Computed values

We ran PBEsol on AgIn₂Pt (#123) and found that its density of states within about 0.2 eV of the Fermi level is 0.272 states/eV per atom, its shear modulus (Hill average) is 17.29 GPa, its Young's modulus (Hill average) is 49.45 GPa, its elastic constant C11 is 153.1 GPa, its elastic constant C12 is 86.10 GPa and its elastic constant C13 is 113.0 GPa.

When GeIrTi (#187) is calculated with r²SCAN+SOC, the density of states within about 0.2 eV of the Fermi level is 0.642 states/eV per atom and the mean Fermi velocity is 4.276 10⁵ m/s.

We ran LDA on Ti2VMoN2 (Imm2) and found that its density of states within about 0.2 eV of the Fermi level is 0.733 states/eV per atom.

We ran rMS-RPBEl on Ir (uniaxially strained by +1.6% along [110], zero transverse strain) and found that its density of states within about 0.2 eV of the Fermi level is 0.894 states/eV per atom, its mean Fermi velocity is 7.950 10⁵ m/s, its Drude plasma energy (mean over directions) is 10.60 eV, its resistivity times mean free path, ρλ (mean over directions) is 3.748 10⁻¹⁶ Ω m², its energy relative to the unstrained cell is 8.027 meV/atom and its uniaxial stress, positive in tension is 11.24 GPa. Experimentally, Ir (Fm-3m) has a product of resistivity and mean free path of 3.8 10⁻¹⁶ Ω m² (film, 295 K, by Fuchs' model, Fuchs-Sondheimer fit of resistivity against thickness).

We ran LDA on AlGa₂Mn₃ (#65) (under +3% shear between [010] and [001]) and found that its density of states within about 0.2 eV of the Fermi level is 0.551 states/eV per atom, its spin polarisation near the Fermi level is -29.67 % and its largest spin moment on one atom is 2.384 μB.

When AsGe₂PRu₄Sr₂ (#38) is calculated with PBEsol (remark: doubtful), the density of states within about 0.2 eV of the Fermi level is 0.447 states/eV per atom.

We ran LDA on CaY2Ru (P4/mmm) and found that its density of states within about 0.2 eV of the Fermi level is 0.770 states/eV per atom.

We ran r2SCAN on CoHf₂N (#63) (under uniaxial strain of -2.4% in the [010] direction) and found that its density of states within about 0.2 eV of the Fermi level is 0.626 states/eV per atom, its energy relative to the unstrained cell is 6.287 meV/atom and its uniaxial stress, positive in tension is -6.192 GPa.

When V2TaSn (Cmcm) (-1.5% biaxial strain in the (001) plane) is calculated with HSE06, the density of states within about 0.2 eV of the Fermi level is 0.548 states/eV per atom, the energy relative to the unstrained cell is 7.325 meV/atom and the mean in-plane stress, positive in tension is -3.950 GPa.

We ran r2SCAN on B₂GaO₆Sr (#148) (under biaxial strain of +0.5% in the (0001) plane) and found that its density of states within about 0.2 eV of the Fermi level is 0.736 states/eV per atom, its energy relative to the unstrained cell is 0.442 meV/atom and its mean in-plane stress, positive in tension is 1.038 GPa.

When CaCrMnP₂ (#119) (under biaxial strain of -1.5% in the (100) plane) is calculated with vdW-DF2, the density of states within about 0.2 eV of the Fermi level is 0.492 states/eV per atom, the spin polarisation near the Fermi level is 4.25 % and the largest spin moment on one atom is 1.698 μB.

When AgInMgPt (#216) (at the lattice parameters of MgPtCuIn) is calculated with rSCAN, the density of states within about 0.2 eV of the Fermi level is 0.263 states/eV per atom and the mean Fermi velocity is 12.67 10⁵ m/s.

We ran HSEsol on AuPdZn (#8) (under biaxial strain of -2.25% in the (001) plane) and found that its density of states within about 0.2 eV of the Fermi level is 0.197 states/eV per atom, its energy relative to the unstrained cell is 11.73 meV/atom and its mean in-plane stress, positive in tension is -5.527 GPa.

When HfN₂Ti₂ (#71) (at p = 5 GPa) is calculated with PBEsol, the density of states within about 0.2 eV of the Fermi level is 0.384 states/eV per atom.

When kotulskite (PdTe) (P63/mmc) (+0.5% biaxial strain in the (0001) plane) is calculated with N12, the density of states within about 0.2 eV of the Fermi level is 0.509 states/eV per atom, the mean Fermi velocity is 5.897 10⁵ m/s, the energy relative to the unstrained cell is 0.473 meV/atom and the mean in-plane stress, positive in tension is 0.867 GPa.

We ran optB88-vdW on CdGa₂Hf (#123) and found that its density of states within about 0.2 eV of the Fermi level is 0.333 states/eV per atom and its mean Fermi velocity is 7.330 10⁵ m/s.

When Hf2Ti2Al3 (P6/mmm) is calculated with HISS, the density of states within about 0.2 eV of the Fermi level is 0.304 states/eV per atom.

We ran HSE06 on BaGa₃Pt (#107) and found that its density of states within about 0.2 eV of the Fermi level is 0.404 states/eV per atom.

When SnTi₂Zn (#139) is calculated with HSE12, the density of states within about 0.2 eV of the Fermi level is 0.438 states/eV per atom and the mean Fermi velocity is 5.744 10⁵ m/s.

When Al₄GaN₂Sb₃ (#119) is calculated with HSE06, the density of states within about 0.2 eV of the Fermi level is 0.282 states/eV per atom.

When Au₄Ti (#87) (under biaxial strain of +1.6% in the (110) plane) is calculated with mBEEF (remark: doubtful: the average over energy may be far from the value at the Fermi level itself, and can even change the other way), the density of states within about 0.2 eV of the Fermi level is 0.585 states/eV per atom.

We ran r²SCAN+SOC on Au₂InSb (#6) (under uniaxial strain of -1.5% in the [010] direction) and found that its density of states within about 0.2 eV of the Fermi level is 0.384 states/eV per atom, its mean Fermi velocity is 9.080 10⁵ m/s, its energy relative to the unstrained cell is 0.707 meV/atom and its uniaxial stress, positive in tension is -0.648 GPa.

When BaAgSn (Imm2) is calculated with MS1, the density of states within about 0.2 eV of the Fermi level is 0.312 states/eV per atom.

We ran PBEsol+SOC on Au₂In (#63) and found that its density of states within about 0.2 eV of the Fermi level is 0.331 states/eV per atom.

When Mo₄Nb₂W₃ (#164) is calculated with r²SCAN+SOC, the density of states within about 0.2 eV of the Fermi level is 0.428 states/eV per atom.

We ran r2SCAN on CaIr₂Ti₂ (#139) and found that its density of states within about 0.2 eV of the Fermi level is 0.780 states/eV per atom, its Drude plasma energy (mean over directions) is 3.412 eV, its Drude plasma energy (in the basal plane) is 3.231 eV, its Drude plasma energy (along c) is 3.748 eV, its resistivity times mean free path, ρλ (mean over directions) is 15.43 10⁻¹⁶ Ω m² and its resistivity times mean free path, ρλ (in the basal plane) is 16.61 10⁻¹⁶ Ω m².

When CaPtSi₂ (#194) (at the lattice parameters of CaNiSi₂) is calculated with PBEsol, the density of states within about 0.2 eV of the Fermi level is 0.396 states/eV per atom.

When Rh₃Ta₄ (#191) is calculated with MS-PBEl, the density of states within about 0.2 eV of the Fermi level is 0.747 states/eV per atom.

When Al₂B (#194) is calculated with PBEsol (remark: doubtful), the density of states within about 0.2 eV of the Fermi level is 0.406 states/eV per atom.

We ran WC on ordered PdGe₀.₄Si₀.₆ (#123) and found that its density of states within about 0.2 eV of the Fermi level is 0.430 states/eV per atom.

When In5PSb4 (R3m) (+3% biaxial strain in the (0001) plane, other dimensions held) is calculated with HSE06, the density of states within about 0.2 eV of the Fermi level is 0.034 states/eV per atom, the energy relative to the unstrained cell is 19.64 meV/atom and the mean in-plane stress, positive in tension is 2.956 GPa.

We ran rVV10 on NiSe₂ (#164) (under biaxial strain of +2.4% in the (0001) plane) and found that its density of states within about 0.2 eV of the Fermi level is 0.509 states/eV per atom, its mean Fermi velocity is 4.705 10⁵ m/s, its energy relative to the unstrained cell is 10.43 meV/atom and its mean in-plane stress, positive in tension is 3.551 GPa.